{"compound": "Sr2BaSb2", "space_group": "P-3m1, no. 164", "method": "vdW-DF3-opt1", "remark": "without LO-TO splitting", "ω_max(Γ) [cm⁻¹]": 129}
{"compound": "InKRb2Br4", "space_group": "P2/m, no. 10", "system": "ε_[001] = +2%, uniaxial", "method": "DFT (PBEsol)", "remark": "without LO-TO splitting", "ω_max(Γ) [cm⁻¹]": 118}
{"compound": "PtN2", "space_group": "Pa-3", "system": "+0.8% biaxial strain in the (001) plane", "method": "DFT (PBEsol)", "remark": "without LO-TO splitting", "ω_max(Γ) [cm⁻¹]": 901, "measured": "unstrained PtN2 (Pa-3): highest zone-centre phonon = 891 cm⁻¹ (Raman)"}
{"compound": "Rb2ZrCl2I4", "space_group": "C2/m", "method": "hybrid DFT (HSE06)", "remark": "without LO-TO splitting", "ω_max(Γ) [cm⁻¹]": 306}
{"compound": "Ti2WIn", "space_group": "P4/mmm", "method": "hybrid DFT (HSE06)", "remark": "without LO-TO splitting", "ω_max(Γ) [cm⁻¹]": 302}
{"compound": "AlSc2N3", "space_group": "I4/mmm, no. 139", "method": "DFT (r2SCAN)", "remark": "without LO-TO splitting", "ω_max(Γ) [cm⁻¹]": 740}
{"compound": "Ga2Ti6C", "space_group": "P4/mmm, no. 123", "method": "DFT (PBEsol)", "remark": "without LO-TO splitting", "ω_max(Γ) [cm⁻¹]": 724}
{"compound": "AgSrSCl", "space_group": "P4/nmm, no. 129", "method": "PET-OMAD-S (machine-learned potential)", "remark": "without LO-TO splitting", "ω_max(Γ) [cm⁻¹]": 268}
{"compound": "CdI2-type silicon disulfide", "space_group": "P-3m1, no. 164", "method": "optB88-vdW", "remark": "without LO-TO splitting", "ω_max(Γ) [cm⁻¹]": 550, "measured": "SiS2 (bulk chain structure of edge-sharing tetrahedra, Ibam): highest zone-centre phonon = 630 cm⁻¹ (Raman)"}
{"compound": "Al7P4As3", "space_group": "R3m, no. 160", "method": "DFT (PBEsol)", "remark": "without LO-TO splitting", "ω_max(Γ) [cm⁻¹]": 461}
{"compound": "IrTi2Mg", "space_group": "Fm-3m, no. 225", "method": "DFT (PBEsol)", "remark": "without LO-TO splitting", "ω_max(Γ) [cm⁻¹]": 337}
{"compound": "IrRuSc2", "space_group": "P4/mmm, no. 123", "method": "DFT (LDA)", "remark": "without LO-TO splitting", "ω_max(Γ) [cm⁻¹]": 341}
{"compound": "NiPt2W", "space_group": "Pmmm, no. 47", "method": "PET-OMat-S (machine-learned potential)", "remark": "without LO-TO splitting", "ω_max(Γ) [cm⁻¹]": 207}
{"compound": "GaIn2Sb3", "space_group": "I-4m2, no. 119", "method": "DFT (r2SCAN)", "remark": "without LO-TO splitting", "ω_max(Γ) [cm⁻¹]": 204}
{"compound": "SrCsAs", "space_group": "P4/nmm, no. 129", "method": "DFT (PBEsol)", "remark": "without LO-TO splitting", "ω_max(Γ) [cm⁻¹]": 154}
{"compound": "D022 VPt3", "space_group": "I4/mmm", "system": "+1.5% uniaxial strain along [110]", "method": "DFT (PBEsol)", "remark": "without LO-TO splitting", "ω_max(Γ) [cm⁻¹]": 182}
{"compound": "LaAgGa2Al", "space_group": "I-4m2", "method": "hybrid DFT (HSE06)", "remark": "without LO-TO splitting", "ω_max(Γ) [cm⁻¹]": 261}
{"compound": "TiRh2", "space_group": "Cmmm", "system": "+1% biaxial strain in the (001) plane", "method": "DFT (PBEsol)", "remark": "without LO-TO splitting", "ω_max(Γ) [cm⁻¹]": 273}
{"compound": "AgYScAl", "space_group": "F-43m", "method": "SevenNet-0 (machine-learned potential)", "remark": "without LO-TO splitting", "ω_max(Γ) [cm⁻¹]": 187}
{"compound": "InZn3AgSe5", "space_group": "P1, no. 1", "method": "DFT (r2SCAN)", "remark": "without LO-TO splitting", "ω_max(Γ) [cm⁻¹]": 232}
{"compound": "CaNiPb", "space_group": "P4/nmm", "method": "DFT (r2SCAN)", "remark": "without LO-TO splitting", "ω_max(Γ) [cm⁻¹]": 178}
{"compound": "zinc metasilicate ilmenite", "method": "r2SCAN+D3(BJ)", "remark": "without LO-TO splitting", "ω_max(Γ) [cm⁻¹]": 802}
{"compound": "B5PAsSb3", "space_group": "R3m, no. 160", "system": "(10-10) biaxial strain, ε = +0.75%", "method": "hybrid DFT (HSE06)", "remark": "without LO-TO splitting", "ω_max(Γ) [cm⁻¹]": 758}
{"compound": "ordered ScSe0.5Te0.5", "space_group": "R-3m, no. 166", "method": "hybrid DFT (HSE06)", "remark": "without LO-TO splitting", "ω_max(Γ) [cm⁻¹]": 254}
{"compound": "Sc2Ba3S6", "space_group": "I4/mmm, no. 139", "method": "DFT (r2SCAN)", "remark": "without LO-TO splitting", "ω_max(Γ) [cm⁻¹]": 411}
{"compound": "Zn2Ag3Ca", "space_group": "Cmmm, no. 65", "method": "PET-OMAD-S (machine-learned potential)", "remark": "without LO-TO splitting", "ω_max(Γ) [cm⁻¹]": 217}
{"compound": "AlTi2N MAX phase", "system": "(0001) biaxial strain, ε = -1%", "method": "CHGNet 0.3.0 (machine-learned potential)", "remark": "without LO-TO splitting", "ω_max(Γ) [cm⁻¹]": 533}
{"compound": "TaIrCu4", "space_group": "F-43m", "method": "DFT (PBEsol)", "remark": "without LO-TO splitting", "ω_max(Γ) [cm⁻¹]": 404}
{"compound": "Mg2Sc6N", "space_group": "Fm-3m", "method": "DFT (PBEsol)", "remark": "without LO-TO splitting", "ω_max(Γ) [cm⁻¹]": 415}
{"compound": "Mg4Rb2KCsP4", "space_group": "I4mm, no. 107", "system": "(100) biaxial strain, ε = +2%", "method": "r2SCAN+D3(BJ)-ATM", "remark": "without LO-TO splitting", "ω_max(Γ) [cm⁻¹]": 341}
{"compound": "BaSrPCl", "space_group": "P3m1, no. 156", "method": "PET-OMAD-S+D3(BJ) (machine-learned potential)", "remark": "without LO-TO splitting", "ω_max(Γ) [cm⁻¹]": 252}
{"compound": "AlIn4P4As", "space_group": "I-4m2, no. 119", "system": "at a pressure of 1 GPa", "method": "GFN1-xTB (tight binding)", "remark": "without LO-TO splitting", "ω_max(Γ) [cm⁻¹]": 383}